Computed values

Experimentally, unstrained InBi (P4/nmm) has a volume of 29.88 Å³/atom (diffraction).
Task: estimate the PET-OMAD-S (machine-learned potential) result for tetragonal indium monobismuthide [P4/nmm] (biaxial ε∥ = +0.5%, (001) plane).
Answer: volume 29.1 Å3/atom

Task: estimate the PET-OMAD-S (machine-learned potential) result for cubic ordered AlSb0.5As0.5 [F-43m].
Answer: volume 25.9 Å3/atom

Experiment gives unstrained TiC (Fm-3m) a volume of 10.13 Å³/atom (diffraction).
Task: estimate the GGA-PBEsol result for TiC [P63/mmc] (+1% biaxial strain in the (10-10) plane).
Answer: volume 11.9 Å3/atom

Q: What does PET-MAD-S 1.6 (machine-learned potential) give for CuGe3Te4 [Cmmm] (at 8 GPa)?
A: The volume is 22.1 Å3/atom.

Measurements on unstrained NiAs (P63/mmc) find a volume of 14.07 Å³/atom (diffraction).
Q: What does GGA-PBEsol give for niccolite (nickel monoarsenide) (biaxial ε∥ = -3%, (0001) plane)?
A: The volume is 13.5 Å3/atom.

Task: estimate the GGA-PBEsol result for CdZn2O3 [Cm].
Answer: volume 13.2 Å3/atom

Experimentally, unstrained Li3N (P6/mmm) has a volume of 11.36 Å³/atom (diffraction).
Task: estimate the PET-MAD-S 1.6 (machine-learned potential) result for alpha-trilithium nitride (biaxial ε∥ = +3%, (10-10) plane).
Answer: volume 11.5 Å3/atom

Task: estimate the SevenNet-0 (machine-learned potential) result for CoNi3Si4 [R3].
Answer: volume 11.3 Å3/atom